Computed values

Calculations on hexagonal IrNi$_5$ in #189 (-1.5% biaxial strain in the (0001) plane) with r2SCAN (remark: doubtful) yield a volume of 11.1 A^3/atom.
With PET-OMat-S+D3(BJ) (machine-learned potential), we obtain for triclinic C$_{20}$H$_{13}$Br$_2$N in #2 a volume of 11.7 A^3/atom.
With MACE-MPA-0 (machine-learned potential), we obtain for BaYLiTe3 in P21/m a volume of 34.3 A^3/atom.
With PET-OMat-S+D3(BJ) (machine-learned potential), we obtain for monoclinic C$_6$H$_3$Cl$_2$NO$_2$ in #11 (at 4 GPa) a volume of 10.4 A^3/atom. Measurements on C6H3Cl2NO2 (P21/m) at ambient pressure find a volume of 13.26 Å³/atom (293 K, diffraction).
With PBEsol, we obtain for rhombohedral Al$_3$Pu in #166 (+2.4% uniaxial strain along [11-20]) (remark: not the ground state) a volume of 18.9 A^3/atom.
Calculations on tetragonal SnU in #141 with optB86b-vdW yield a volume of 24.3 A^3/atom.
With AM05, we obtain for cubic Laves phase Ni$_2$Y a volume of 14.7 A^3/atom. Experimentally, Ni2Y (Fd-3m) has a volume of 15.43 Å³/atom (diffraction).
With r2SCAN+rVV10, we obtain for trigonal MnTe$_4$Zr in #164 a volume of 28.8 A^3/atom.
Calculations on Gd2AgZn in P4/mmm (+1% biaxial strain in the (001) plane) with SevenNet-0 (machine-learned potential) yield a volume of 24.3 A^3/atom.
Calculations on AlSb in Cmcm with PET-OMat-S (machine-learned potential) yield a volume of 24.7 A^3/atom. In the lab, AlSb (F-43m) shows a volume of 28.86 Å³/atom (diffraction).
Calculations on trigonal Cs$_2$F$_6$Rh in #164 with r2SCAN yield a volume of 18.5 A^3/atom.
Calculations on WZnSi2 in I-4m2 with SevenNet-0 (machine-learned potential) yield a volume of 13.7 A^3/atom.
Calculations on tetragonal In$_2$S$_8$Zn$_5$ in #119 with PET-OMat-S+D3(BJ) (machine-learned potential) yield a volume of 21.3 A^3/atom.
Calculations on orthorhombic ErISe in #59 (-0.5% biaxial strain in the (001) plane) with rVV10 (remark: not the ground state) yield a volume of 34.5 A^3/atom.
Calculations on monoclinic F$_2$H$_{18}$N$_2$PdSn$_6$ in #12 (at 6 GPa) with r2SCAN+rVV10 yield a volume of 10.8 A^3/atom.
Calculations on orthorhombic O$_4$WY in #65 (-1.5% biaxial strain in the (010) plane) with r2SCAN yield a volume of 12.7 A^3/atom.
Calculations on rhombohedral BiKSeTe in #160 with HSE06 yield a volume of 33.7 A^3/atom.
Calculations on Hf2SiGeO8 in Pmma with PBEsol yield a volume of 10.6 A^3/atom.
Calculations on tetragonal BiF$_8$K$_2$Lu in #123 with PBEsol yield a volume of 15.4 A^3/atom.
With PET-OMat-S (machine-learned potential), we obtain for orthorhombic In$_2$Se in #42 (at 6 GPa) a volume of 23.3 A^3/atom.
With r2SCAN, we obtain for Mn2Co3Zn in P-3m1 a volume of 11.8 A^3/atom.
With r2SCAN, we obtain for monoclinic As$_2$Ba$_3$In$_2$P$_2$ in #8 (+1.5% biaxial strain in the (001) plane) a volume of 31.8 A^3/atom.
Calculations on tetragonal Mn$_3$Ta$_4$ in #139 with PBEsol yield a volume of 14.4 A^3/atom.
Calculations on Cr2Ir in Fd-3m with MACE-MPA-0 (machine-learned potential) yield a volume of 12.6 A^3/atom.
With PBEsol, we obtain for tetragonal PbSe$_3$SnZn in #107 a volume of 25.0 A^3/atom.
With SevenNet-0 (machine-learned potential), we obtain for monoclinic FeMnNi$_3$Pt$_3$ in #12 a volume of 13.2 A^3/atom.
With PET-OMat-S (machine-learned potential), we obtain for tetragonal Ag$_3$Ni in #129 a volume of 16.0 A^3/atom.
Calculations on tetragonal Hg$_2$Pb$_2$Te$_5$Zn in #119 with MACE-MPA-0 (machine-learned potential) yield a volume of 40.2 A^3/atom.
With PBEsol, we obtain for cubic AlCa$_2$O$_6$Ta in #225 a volume of 11.3 A^3/atom.
Calculations on monoclinic Se$_8$Sn$_2$TaTi in #12 with PET-OMat-S (machine-learned potential) yield a volume of 26.5 A^3/atom.
With TM, we obtain for hexagonal Hg$_3$Ta in #187 a volume of 20.0 A^3/atom.
Calculations on InGaBi2 in C2/m (+2.4% biaxial strain in the (001) plane) with PBEsol yield a volume of 27.7 A^3/atom.